RhNiMg4 [Cmmm], -2% biaxial strain in the (010) plane; DFT (r2SCAN); density of states within about 0.2 eV of the Fermi energy: 0.354 states/eV per atom; strain energy: 5.523 meV/atom; mean in-plane stress (negative in compression): -2.736 GPa
CaB2TiO6 [R-3c]; MACE-MPA-0 (machine-learned potential); bulk modulus K: 117 GPa
CoV [Pm-3m]; WC+SOC; net magnetization: 0.93 μ_B/atom
MoTiSiGe [Pmm2]; hybrid DFT (HSE06); density of states within about 0.2 eV of the Fermi energy: 0.398 states/eV per atom
Li2O [Pnma], -1.2% biaxial strain in the (001) plane; DFT (r2SCAN); softest optical mode frequency at q = 0 (negative if unstable): 157.9 cm^-1; mean clamped-ion dielectric constant: 2.864; polarization-averaged long-wavelength refractive index: 1.692 [measured: unstrained Li2O (Fm-3m): electronic permittivity = 2.68 (infrared reflectivity), refractive index = 1.64 (at 590 nm)]
CaH2CdO2Cl2 [P3m1]; hybrid DFT (HSE06); volume: 15.9 Å³/atom
InAg3Mg4 [P4/mmm]; r2SCAN+D3(BJ); E_form: -0.19 eV atom⁻¹
Sn2BeMgP2As2 [P1]; LAK; directionally averaged hole effective mass (harmonic mean): 0.278 m0; BeSnPAs–MgSnPAs mixing energy (Cc endmembers as reference): 23.78 meV/atom
KNaTe [F-43m]; DFT (PBEsol); calculated smallest direct gap: 2.050 eV
Nb3Ti2Mo4 [P-3m1]; MACE-MPA-0 (machine-learned potential); volume: 16.7 Å³/atom
Mo2Ti [Fd-3m]; HISS; density of states within about 0.2 eV of the Fermi energy: 0.339 states/eV per atom
V3Fe [Pm-3n], -2.25% biaxial strain in the (001) plane; DFT (r2SCAN); softest optical mode frequency at q = 0 (negative if unstable): 181.3 cm^-1
AlGaZn2La [Imm2]; rMS-RPBEl; calculated bandgap: 0.00 eV
Al4Se5S [P1]; PET-OMAD-S+D3(BJ) (machine-learned potential); modulus of rigidity (Hill average): 25.19 GPa; Young's modulus (Voigt–Reuss–Hill average): 62.58 GPa; highest phonon frequency at q = 0 for the cell used in the calculation: 431.3 cm^-1; Al2Se3–Al2S3 mixing energy (Cc endmembers as reference): 2.908 meV/atom; VRH Poisson's ratio: 0.242; longitudinal sound velocity v_l (polycrystalline): 4.343 km s⁻¹
PbSnSr2Si [Pm], -2.4% biaxial strain in the (010) plane; SCAN+rVV10; density of states within about 0.2 eV of the Fermi energy: 0.322 states/eV per atom
Al2PSb [Pmc21], +1% biaxial strain in the (001) plane, other dimensions held; PBE0; calculated bandgap: 2.09 eV